compound & space group & case & method & result & lab value \\
\hline
Ni2ZnGe2 & P-3m1 & (11-20) surface, no spin & r²SCAN & surface energy 0.98 J/m2 & - \\
Ti5Si2C3 & R-3m & (01-12) surface & r²SCAN & surface energy 2.01 J/m2 & - \\
Ca2V2O7 & P21/c & (010) facet, on: cation & r²SCAN & energy of adsorption of H2O at a metal or metalloid ion site -1.07 eV; energy of adsorption of NH3 at a metal or metalloid ion site -1.00 eV; E_ads(H2O) − E_ads(NH3) on a metal or metalloid ion -0.07 eV & - \\
Hg2GeTe4 & I-4 & neutral vacancy on the germanium sublattice (VGe), Ge-rich chemical potentials & r²SCAN+rVV10 & formation energy 1.84 eV & - \\
La2Te4O11 & C2/c & - & r²SCAN & V/N 16.1 Å3/atom & volume 15.78 Å³/atom (diffraction) \\
In7V8WO28 & C2 & - & r²SCAN+U & computed bandgap 0.50 eV & - \\
CaTi4N6 & Cmcm & - & r²SCAN & modulus of rigidity 137 GPa; Young modulus 338 GPa & - \\
ThSnN & P4/nmm & - & r²SCAN & E_f -1.36 eV per atom & - \\
Ba3LaO4 & C2/m & - & r²SCAN & K0 84 GPa & - \\
As4Te4 & P21/c & (102) surface & r²SCAN+rVV10 & surface energy 0.26 J/m2 & - \\
FeCo & Fd-3m & - & r²SCAN & K0 199 GPa & FeCo (Pm-3m): bulk modulus 188 GPa (300 K) \\
Ti2NbC2 & R-3m & - & r²SCAN & V/N 12.4 Å3/atom & - \\